Simulation summary

Task: estimate the r2SCAN result for Cd2Zn2S3Se [Amm2].
Answer: a-axis length 3.990 Å, lattice parameter b 8.037 Å and lattice parameter c 11.53 Å

Q: What does r2SCAN give for HfZrNbN3 [P-6m2]?
A: The a-axis length is 3.097 Å and the lattice parameter c is 16.48 Å.

Q: What does r2SCAN give for Mo at the Ti position (Mo(Ti)) in ZrTiTa2N4 [Pmm2] (substituted fraction x = 1/4)?
A: The a-axis length is 2.995 Å, the lattice parameter b is 5.493 Å, the lattice parameter c is 5.208 Å, the ⟨d⟩ from the doped site to its 6 NNs is 2.205 Å and the relative change in volume per atom is 0.146 %.

Q: What does r2SCAN give for TiPtSi [Pnma]?
A: The a-axis length is 6.358 Å, the lattice parameter b is 3.796 Å and the lattice parameter c is 7.347 Å.
Experiment gives it a = 6.336, b = 3.802, c = 7.337 Å (powder XRD, on the paper's own axes).